Simulation summary

According to DFT-r2SCAN, Ca2ZnSn3 in P6_3/mmc has a magnetic moment per atom of 0.0 μB per atom. According to DFT-r2SCAN, Hf3TcNi2Sb3 in Imm2 has a mass density of 10.53 g/cm3, an E_hull (compound itself excluded from the hull) of -22 meV atom⁻¹ and a cohesive energy of 5.33 eV atom⁻¹. At the DFT-PBEsol level, MgCdAs in F-43m (wavelength: 800, thickness: 10) shows a minimum plasma frequency over polarization directions of 5.85 eV, a 800 nm reflectivity of 33 %, a plasmonic figure of merit −ε′/ε″ at 800 nm of 0.00, a CIELAB lightness of 67, a colour coordinate a* of 15 and a CIE 1976 colour parameter b* of -14. According to phonons alone in PBEsol, at 300 K, ZrGaAl2 in I4/mmm has an electron mean free path λ (300 K) of 18.8 nm. According to DFT-r2SCAN, NbAs in I4_1md has a plasmonic figure of merit −ε′/ε″ at 633 nm of 0.00, a 633 nm reflectivity of 51 %, a luminous transmittance in daylight (10 nm film) of 23 %, a polarization-dependent reflectance difference (633 nm) of 2 points, an average interband ε_2 from 800 to 2500 nm of 26.9 and a ⟨σ_abs⟩/V over the 700–1350 nm band for a small sphere in H₂O of 3.9 μm² per μm³. At the RPBE against the same mixture level, NaCaScF6 in P3 (compare: mixture) shows an E_RPBE(compound) − E_RPBE(competing-phase mixture) of 26 meV atom⁻¹. At the DFT-r2SCAN level, Tm2CuNiO6 in R3 shows a mass density of 8.82 g/cm3, an E_hull (compound itself excluded from the hull) of 84 meV atom⁻¹ and a density of states at the Fermi level of 0.21 per eV per atom. According to r2SCAN+rVV10 with independent particles and HSE06's gap, cotunnite-type SrCl2 in Pnma (gap: HSE06, wavelength: 589, thickness: 500) has a high-frequency dielectric constant ε_∞ in the independent-particle approximation of 3.12. When SrCl2 (Fm-3m) is measured, the electronic permittivity is 2.86 (Lorentz-oscillator analysis of infrared reflectivity). At the DFT-HSE06 level, Mg2GeAs2 in Cm shows a theoretical E_g^dir of 0.87 eV, a mass density of 4.03 g/cm3 and an E_hull (compound itself excluded from the hull) of 186 meV atom⁻¹. At the r2SCAN+rVV10 level, Pt3SbTe2 in P-3m1 shows a mass density of 11.76 g/cm3, an E_hull (compound itself excluded from the hull) of 53 meV atom⁻¹, a cohesive energy of 4.70 eV atom⁻¹ and a density of states at the Fermi level of 0.46 per eV per atom. According to DFT-r2SCAN, ZrTiNb8 in R3m has a formation enthalpy of 0.1 eV atom⁻¹. At the r2SCAN+rVV10 level, Ti2AuN in P6_3/mmc shows a magnetic moment per atom of 0.0 μB per atom. At the DFT-HSE06 level, Rb2AgPdCl5 in Cmmm shows a theoretical E_g^dir of 2.53 eV, a mass density of 3.38 g/cm3 and an E_hull (compound itself excluded from the hull) of 80 meV atom⁻¹. According to DFT-r2SCAN, Mg2Au in Pnma has a solar absorptance of a flat surface of 18 %, a plasmonic figure of merit −ε′/ε″ at 633 nm of 1.57, a 633 nm reflectivity of 80 % and a luminous transmittance in daylight (10 nm film) of 28 %. According to DFT-r2SCAN, ThSnO3 in P4/nmm has a clamped-ion dielectric permittivity ε(∞) of 5.70. At the optB86b-vdW level, Bi2CdTe4 in R-3m shows a formation enthalpy of -0.2 eV atom⁻¹.